Simulation summary

With PBE, we obtain for Sn2SiGeO8 (space group Immm) a ρ_calc of 6.030 g/cm³, an average nearest-neighbor distance ⟨dNN⟩ of 1.898 Å, an a-axis lattice constant of 6.504 Å, a b lattice parameter of 6.531 Å, a c lattice constant of 12.09 Å and a Ge–neighbour distance averaged over the 6 closest atoms of 1.960 Å.

Calculations on TaMoN2 (space group P63/mmc) with PET-OMAD-S (machine-learned potential) yield a single-crystal elastic constant C44 of 243.2 GPa and a Hill-averaged Poisson ratio of 0.231.

With PBE, we obtain for Cl incorporated on the S sublattice in ZrSiS (zirconium silicon sulfide) (space group P4/nmm) (1 in 8) an a-axis lattice constant of 3.556 Å, a c lattice constant of 8.177 Å, an average distance from the dopant site to its 5 nearest neighbors of 2.772 Å and a change in average atomic volume of 0.508 %.

Calculations on the (110) surface of InN (space group F-43m) (7.1 Å film) with HSEsol yield a theoretical electronic band gap of 1.28 eV. When bulk InN (zincblende, F-43m) is measured, the band gap is 0.61 eV (direct).

With MACE-MPA-0 (machine-learned potential), we obtain for MgZnSn2O6 (space group R3) a G_VRH of 57.75 GPa, a Hill Young's modulus EH of 153.2 GPa, a single-crystal elastic constant C11 of 269.2 GPa, a single-crystal elastic constant C12 of 125.2 GPa, a single-crystal elastic constant C13 of 84.14 GPa and a single-crystal elastic constant C33 of 215.8 GPa.

With r2SCAN, we obtain for a (0001)-oriented hcp elemental silver surface (space group P6_3/mmc) (9.5 Å film) an average nearest-neighbor distance ⟨dNN⟩ of 2.893 Å, an extent of the slab's atomic coordinates along the surface normal of 7.078 Å and a smallest interatomic separation of 2.888 Å.

Calculations on SiGe (space group R-3m) with PBEsol yield an a-axis lattice constant of 3.932 Å and a c lattice constant of 38.47 Å.

Calculations on a (10-10)-oriented NiAs-type PtPb surface (7.6 Å film) with PBE yield an electron work function of 4.00 eV.

Calculations on the (100) surface of LaFe2Ge2 (space group I4/mmm) (8.2 Å film) with PBEsol (remark: doubtful) yield an average nearest-neighbor distance ⟨dNN⟩ of 2.420 Å, an extent of the slab's atomic coordinates along the surface normal of 6.768 Å and a smallest interatomic separation of 2.289 Å.

With SevenNet-0 (machine-learned potential), we obtain for TiBr3 (titanium(III) bromide) (space group P-1) (remark: doubtful: it includes the strain energy of another functional's geometry) a formation energy per atom of -1.35 eV/atom. When TiBr3 (BiI3 type, R-3) is measured, the formation enthalpy is -553 kJ/mol.

With PBEsol, we obtain for Zr3MoC4 (space group C2/m) a smallest interatomic separation of 2.221 Å.

With PBE+D3(BJ), we obtain for P incorporated on the Se sublattice (site 2 of 2) in gamma-gallium(II) selenide (space group R3m) (1 in 14) a substitutional energy of 1.35 eV.

Calculations on a (010)-oriented ordered Hf0.5Zr0.5O2 surface (space group Cmmm) (13.8 Å film) with WC yield a theoretical electronic band gap of 3.37 eV.

With PBE, we obtain for Sc2AlN3 (space group Cmc2_1) a CBM effective mass of 0.50 mₑ.

Calculations on a (11-20)-oriented ordered Cs0.5Rb0.5H surface (space group R-3m) (8.8 Å film) with PBE yield an extent of the slab's atomic coordinates along the surface normal of 6.764 Å and a smallest interatomic separation of 2.831 Å.

Calculations on Al2NAs (space group P3m1) with LAK yield a density of states N(E) averaged over approximately EF ± 0.4 eV of 0.076 states/eV per atom.

With PBEsol, we obtain for Pt incorporated on the Au sublattice in PdAu (space group R-3m) (under +1% of biaxial strain in the (0001) plane ({111} on the underlying cubic axes), 6.25% Pt) an a-axis lattice constant of 2.846 Å, a c lattice constant of 13.55 Å, an average distance from the dopant site to its 12 nearest neighbors of 2.803 Å and a change in average atomic volume of -0.202 %.

With Vashishta (force field), we obtain for the (001) facet of low cristobalite (silicon dioxide) (7.1 Å film) a surface formation energy of 0.32 J m⁻². In experiments on SiO2 (amorphous), the mean surface energy is 0.259 J/m² (296 K, surface enthalpy, dried precipitated silica gel, heat of solution calorimetry).

With PBE, we obtain for SnSi5 (space group P2/m) an a-axis lattice constant of 5.650 Å, a b lattice parameter of 4.000 Å and a c lattice constant of 12.00 Å.

With MACE-MPA-0 (machine-learned potential), we obtain for a (100)-oriented N-melilite La2Si3N4O3 surface (7.8 Å film) a surface formation energy of 1.96 J m⁻².

Calculations on the (110) surface of ScGaAl2P4 (space group P4/mmm) (7.7 Å film) with r2SCAN yield an electron work function of 4.70 eV.

With SevenNet-l3i5 (machine-learned potential), we obtain for Cd2Zn3S3Te2 (space group R3m) a single-crystal elastic constant C44 of 15.06 GPa.

With LDA, we obtain for a (100)-oriented KLaTi2O6 surface (space group I-42m) (5.5 Å film) a conduction band minimum below the vacuum level of 2.31 eV.

Calculations on an atomically thin sheet of Ga4TeSeS2 with r2SCAN yield a formation energy per atom of -0.64 eV/atom.

With r2SCAN, we obtain for cubic Laves phase CaRh2 an a-axis lattice constant of 7.502 Å. In experiments on it, a = 7.525 Å (experimental value quoted from Wood and Compton).

Calculations on a (11-20)-oriented FeCo2 surface (space group P-3m1) (6.2 Å film) with PBEsol yield a surface formation energy of 2.81 J m⁻².

Calculations on a (001)-oriented α-moly disilicide surface (7.9 Å film) with LDA (VWN) (remark: doubtful: it includes the strain energy of another functional's geometry) yield a surface formation energy of 2.58 J m⁻².

Calculations on a (110)-oriented VNiSi surface (space group F-43m) (3.8 Å film) with PBE yield a magnetic moment per atom of 0.33 μB/atom.

Calculations on the (001) surface of GeSi2 (space group C2/m) (4.5 Å film, hydrogen-capped) with PBE yield a conduction band minimum below the vacuum level of 3.32 eV.

With PBE+D3(BJ), we obtain for a sheet of In2TeSe (space group R3m) (2 layers) an energy of cleavage of 0.32 J m⁻².

Calculations on a thin (010)-oriented layer of TiGeSi (about 9 Å thick (on the ordered crystal's own axes), with V for the outermost Ge) with PBEsol yield a magnetic moment per atom of 0.23 μB/atom.

With WC, we obtain for a neutral vacancy on the Se sublattice (3-fold site) in a sheet of Sb2Se2Te (under -1.5% of biaxial strain in its plane, 35-atom cell, from the pure elements) (remark: doubtful: it includes the strain energy of another functional's geometry) a defect formation energy of 1.61 eV.